Computed values

zircon-type ScAsO4 [I41/amd, #141], gap: G0W0 / the Bethe-Salpeter equation (on r2SCAN's bands, from G0W0's gap) / theoretical photon energy of the first bright exciton (counted from G0W0's gap): 6.73 eV
Br1 O1 Tl1 [R-3m, #166] / r2SCAN+rVV10 / net magnetic moment: 0.00 μB per atom
Li1 Nb1 O6 W1 [R3, #146] / HSE / electronic permittivity: 4.66 / lowest optical vibration at Γ: 123 cm⁻¹ / highest vibration at Γ, with the longitudinal shift: 1007 cm⁻¹
Ca3ErGa2 [P21/m] / r²SCAN (remark: 4f moments left out) / net magnetic moment: 0.00 μB per atom
Au3 Nb1 Se4 [P-43m, #215] / r2SCAN+rVV10 / formation energy: -0.32 eV per atom
Ag2 Ge1 S4 Zn1 [I-42m, #121] / HSE / theoretical band gap: 1.72 eV [experiment: band gap = 2.5 eV (tetragonal)]
Al2 K2 O7 Sb2 [R-3m, #166] / r²SCAN / net magnetic moment: 0.00 μB per atom
Cs1 Li1 O4 W1 [I-4, #82] / r²SCAN / formation energy: -2.42 eV per atom
F3 I1 Ra2 [P-3m1, #164] / r²SCAN / net magnetic moment: 0.00 μB per atom
Rb2PoBr6 [I4/m] / r2SCAN+rVV10 / density: 4.53 g/cm³ / energy above competing phases: -95 meV/atom / cohesive energy: 2.71 eV/atom
Si2 Sr1 Y1 [Amm2, #38] / r²SCAN / formation energy: -0.62 eV per atom
Rb3TaO4 [P-1] / r2SCAN+rVV10 / theoretical band gap: 4.25 eV
In1 Se1 [R-3m, #166] / r2SCAN+rVV10 / hole mass in the heaviest direction: 1.74 mₑ / holes' distance to the next band at their edge: 1.22 eV / electrons' least distance to the next band, among the states near their edge: 1.69 eV / holes' least distance to the next band, among the states near their edge: 1.12 eV / distance from the electrons' edge to the other spin's: 0.00 eV / distance from the holes' edge to the other spin's: 0.00 eV [experiment: In1 Se1 (gamma-rhombohedral, R3m): hole mass = 0.17 m_e (along c, quoted measured value from earlier work)]
Au1 Ca1 Li1 Sn1 [F-43m, #216] / GGA-PBEsol / resistivity at 300 K of a square wire 8 nm wide: 149.4 μΩ cm
Ni2 P1 [P-62m, #189] / r²SCAN / volume: 10.9 Å³ per atom [experiment: volume = 11.17 Å³/atom (diffraction)]
ordered PdHg0.5Zn0.5 [P4/mmm, #123] / r²SCAN / volume: 15.7 Å³ per atom